Calculated properties

trigonal Cd₂ZnSe₃(112̄0) [P3m1], film thickness 6.3 Å; hybrid DFT (HSE06); calculated band-gap energy 2.47 eV; vs experiment: bulk Cd2ZnSe3 (alloy, P63mc): band gap = 1.99 eV (295 K, photoluminescence)
monoclinic TiGa₂F₈(010) [C2/m], film thickness 6.9 Å; hybrid DFT (HSE06); calculated band-gap energy 4.57 eV
SnHgS2 [P-1]; DFT (r2SCAN); calculated band-gap energy 0.00 eV
triclinic Hg₂SnGeAsP₃ [P1]; hybrid DFT (HSE06); calculated band-gap energy 0.33 eV